{"compound": "HfZrS3Te", "space_group": "P3m1", "system": "+0.75% biaxial strain in the (0001) plane", "method": "HSE06+D3(BJ)", "volume [Å^3/atom]": 23}
{"compound": "B2 CoGa", "space_group": "Pm-3m", "system": "+1% uniaxial strain along [001]", "method": "HSE06 hybrid DFT", "volume [Å^3/atom]": 11, "observed": "unstrained CoGa (Pm-3m): volume = 11.98 Å³/atom (diffraction)"}
{"compound": "ScAl2CNO", "space_group": "R-3m", "system": "+1.5% uniaxial strain along [11-20]", "method": "HSE06 hybrid DFT", "volume [Å^3/atom]": 11}
{"compound": "VCu2Pd", "space_group": "I4/mmm", "method": "DFT (PBEsol)", "volume [Å^3/atom]": 13}